Formula & Space group & Case & Functional & Remark & Result & observed \\
\hline
Ga3Ir2RuSc3 & P-62m, no. 189 & - & PBEsol & - & energy of formation -0.78 eV/atom & - \\
C2H6Cu & P21/c & - & HSE06+D3(BJ) & - & density of states within about 0.4 eV of the Fermi level 0.064 states/eV per atom & - \\
GaAg5Mn2 & Pbam, no. 55 & - & MS0 & not the ground state & density of states within about 0.4 eV of the Fermi level 0.409 states/eV per atom; spin polarisation near the Fermi level -29.47 %; largest spin moment on one atom 4.231 μB & - \\
Ag4Mg5Al & P4/mmm & - & SCAN+rVV10 & doubtful: it relaxed to a cell whose proportions differ from the given one's by over 8% & energy of formation -0.21 eV/atom & - \\
GaNaTe2 & P-4m2, no. 115 & (001) biaxial strain, ε = -0.5% & LDA & doubtful: the gap is so narrow that the bands may be crossed or inverted & theoretical smallest direct gap 0.247 eV & - \\
Ru3Hf2N5 & I4/mmm, no. 139 & - & LDA & - & density of states within about 0.2 eV of the Fermi level 0.673 states/eV per atom; spin polarisation near the Fermi level 2.56 % & - \\
Ni3CoSi4 & R3, no. 146 & (11-20) biaxial strain, ε = +3% & MACE-MPA-0 (machine-learned potential) & - & volume 11.4 Å³/atom & - \\
PtSrF6 & Fm-3m, no. 225 & (001) biaxial strain, ε = +3% & PBEsol & doubtful & hole mass (harmonic mean over directions) 6.629 m_e & - \\
Mo5W4Nb & P4/mmm, no. 123 & +1% uniaxial strain parallel to [001] & PET-MAD-S 1.6 (machine-learned potential) & - & volume 16.1 Å³/atom & - \\
MgPd2Y3 & P4/mmm, no. 123 & - & r²SCAN+rVV10 & - & density of states within about 0.2 eV of the Fermi level 0.643 states/eV per atom & - \\
LaLi2KI6 & R3, no. 146 & - & r2SCAN & - & volume 39.4 Å³/atom & - \\
xenon & P63/mmc, no. 194 & pressurized to 6 GPa & HSE06+BSE & - & refractive index at 589 nm with excitons 1.950 & Xe (solid, Fm-3m) at ambient pressure: refractive index = 1.485 (at 589 nm, 80 K) \\
MgYAu2 & Amm2 & - & WC & - & density of states within about 0.2 eV of the Fermi level 0.521 states/eV per atom; mean Fermi velocity 4.849 10⁵ m/s & - \\
Co4FeHf & F-43m, no. 216 & - & SCAN+rVV10 & - & density of states within about 0.2 eV of the Fermi level 0.709 states/eV per atom; spin polarisation near the Fermi level -45.31 %; largest spin moment on one atom 3.034 μB & - \\
C18H12N2S2 & P-1, no. 2 & pressurized to 4 GPa & HSE06+D3(BJ) & - & volume 8.8 Å³/atom & - \\
hafnium(III) nitride & P63/mmc, no. 194 & -0.75% uniaxial strain parallel to [0001] & PBEsol & - & volume 11.4 Å³/atom & unstrained HfN (Fm-3m): volume = 11.53 Å³/atom (diffraction) \\
Mn3ZnGe2 & P6/mmm & - & PBEsol & doubtful & magnetocrystalline anisotropy (positive for an easy axis) -0.164 meV/atom & - \\
C28H20N2O4 & C2/c, no. 15 & pressurized to 3 GPa & DD-r²SCANH & - & theoretical band gap 1.99 eV & - \\
TiTa2Cu & P4mm & - & HSE06 & - & density of states within about 0.2 eV of the Fermi level 0.705 states/eV per atom; mean Fermi velocity 4.748 10⁵ m/s & - \\
Sr3Ag2Zn2Sb4 & P-3m1 & - & SOGGA & - & elastic constant C33 56.71 GPa; elastic constant C44 13.63 GPa; Poisson's ratio (Hill average) 0.315; longitudinal speed of sound in a polycrystal 3.525 km/s; transverse speed of sound in a polycrystal 1.831 km/s; elastic Debye temperature 203.7 K & - \\
C4H7BrClNS2 & Cc, no. 9 & - & LDA & doubtful: it includes the strain energy of another functional's geometry & energy of formation -0.21 eV/atom & - \\
Tl2VF4 & I4/mmm, no. 139 & - & PET-OMat-S (machine-learned potential) & - & lowest optical phonon at the zone centre (negative if imaginary) 32.79 cm⁻¹ & - \\
Co3Ni3GeSi5 & Pmm2 & -1.5% biaxial strain in the (001) plane & PET-OMat-S (machine-learned potential) & - & energy relative to the unstrained cell 5.029 meV/atom; mean in-plane stress, positive in tension -4.656 GPa & - \\
CuLa2BaS5 & I4/mcm, no. 140 & - & r2SCAN & - & energy of formation -2.01 eV/atom & - \\